Calculated properties

Ni8Ga4N in P4/mmm by r²SCAN => volume 11.1 Å³/atom
Sc3ZnO in Pm-3m by r²SCAN => volume 16.4 Å³/atom
Ti9Zn3Ga2C4 in P-6m2 by r²SCAN => volume 14.0 Å³/atom
PrPt4Ga in P-6m2 by r²SCAN => volume 18.5 Å³/atom
ZnAl2O4 spinel in Fd-3m by r²SCAN => volume 9.4 Å³/atom; vs observed: volume 9.46 Å³/atom (diffraction)
Ti2Cr3Ge in P6_3/mmc by r²SCAN => volume 13.9 Å³/atom
Ti3SnN in Pm-3m by r²SCAN => volume 14.9 Å³/atom
V3WB2 in Amm2 by r²SCAN => volume 10.9 Å³/atom
Hf2ReZn in Fm-3m by r²SCAN => volume 17.7 Å³/atom
Hf4Os3Zn in Im-3m by r²SCAN => volume 17.2 Å³/atom
TiNb3V8B8C4 in Cmmm by r²SCAN => volume 9.8 Å³/atom
Ti2Ta5V2Ge3C6 in P6_3/mmc by r²SCAN => volume 12.4 Å³/atom
LiHf3Re2 in P-3m1 by PBEsol => volume 17.1 Å³/atom
CaPdO3 in Pnma by r²SCAN => volume 11.4 Å³/atom
TiTa2InB4 in Pmmm by r²SCAN => volume 11.7 Å³/atom
ErCo2B2 in I4/mmm by r²SCAN => volume 11.4 Å³/atom